We ran r2SCAN on trigonal AlInBN3 (P3m1) and found that its ρ is 5.114 g/cm3, its average nearest-neighbor distance is 1.755 Å, its lattice parameter a is 3.077 Å, its lattice parameter c is 7.707 Å and its average distance from the In site to its 4 nearest neighbors is 2.086 Å. We ran PBEsol on orthorhombic NbMnC2 (Amm2) and found that its ρ is 7.791 g/cm3, its average nearest-neighbor distance is 1.858 Å, its lattice parameter a is 2.647 Å, its unit cell dimension b is 3.714 Å, its lattice parameter c is 7.454 Å and its average distance from the Nb site to its 15 nearest neighbors is 2.526 Å. Experimentally, InEu3O (Pm-3m) has a = 5.128 Å (single crystal, single-crystal X-ray diffraction). When cubic InEu3O (Pm-3m) is calculated with PBE, the ρ is 7.641 g/cm3, the average nearest-neighbor distance is 2.725 Å, the lattice parameter a is 5.033 Å and the average distance from the In site to its 12 nearest neighbors is 3.559 Å. When monoclinic ordered Mg0.25Cd0.5Hg0.25Te (Cm) is calculated with PBEsol, the ρ is 5.843 g/cm3, the average nearest-neighbor distance is 2.800 Å, the lattice parameter a is 15.22 Å, the unit cell dimension b is 4.598 Å, the lattice parameter c is 7.922 Å and the β angle of the conventional unit cell is 100.1 degrees. We ran PBE+D3(BJ) on trigonal MoTiS2Se2 (P3m1) and found that its ρ is 5.342 g/cm3, its average nearest-neighbor distance is 2.452 Å, its lattice parameter a is 3.286 Å, its lattice parameter c is 12.16 Å and its average distance from the Ti site to its 6 nearest neighbors is 2.472 Å. We ran PBEsol on BaSnCO (P3m1) and found that its ρ is 5.785 g/cm3, its average nearest-neighbor distance is 2.224 Å, its lattice parameter a is 3.784 Å, its lattice parameter c is 6.574 Å and its average distance from the Sn site to its 4 nearest neighbors is 2.204 Å. Experimentally, SiS2 (orthorhombic, Ibam) has a density of 2.02 g/cm³. We ran PBE+D3(BJ) on CdI2-type SiS2 and found that its ρ is 2.889 g/cm3, its average nearest-neighbor distance is 2.303 Å, its lattice parameter a is 3.265 Å, its lattice parameter c is 5.740 Å and its shortest interatomic distance involving Si is 2.303 Å. We ran PBE on Cu2InAlO4 (P-3m1) and found that its ρ is 5.668 g/cm3, its average nearest-neighbor distance is 1.916 Å, its lattice parameter a is 3.110 Å, its lattice parameter c is 11.64 Å and its average distance from the In site to its 6 nearest neighbors is 2.154 Å. We ran PBEsol on monoclinic Fe2Pd (C2/m) (remark: not the ground state) and found that its ρ is 9.871 g/cm3, its average nearest-neighbor distance is 2.428 Å, its lattice parameter a is 10.57 Å, its unit cell dimension b is 2.702 Å, its lattice parameter c is 2.637 Å and its β angle of the conventional unit cell is 103.0 degrees. When trigonal ordered Cd0.5Zn0.5Se0.5Te0.5 (P3m1) is calculated with PBE, the ρ is 5.386 g/cm3, the average nearest-neighbor distance is 2.585 Å, the lattice parameter a is 4.370 Å, the lattice parameter c is 7.164 Å and the average distance from the Zn site to its 4 nearest neighbors is 2.631 Å. We ran rVV10 on tetragonal MgSn3O4 (P4mm) and found that its ρ is 5.034 g/cm3, its average nearest-neighbor distance is 2.166 Å, its lattice parameter a is 3.907 Å, its lattice parameter c is 9.603 Å and its average distance from the Mg site to its 4 nearest neighbors is 2.004 Å. We ran PBE on tetragonal ordered Hf0.25Zr0.5Ti0.25Se2 (P-42m) and found that its ρ is 6.100 g/cm3, its average nearest-neighbor distance is 2.597 Å, its lattice parameter a is 6.620 Å, its lattice parameter c is 6.463 Å and its avg. 1NN shell distance (Se site) is 2.669 Å.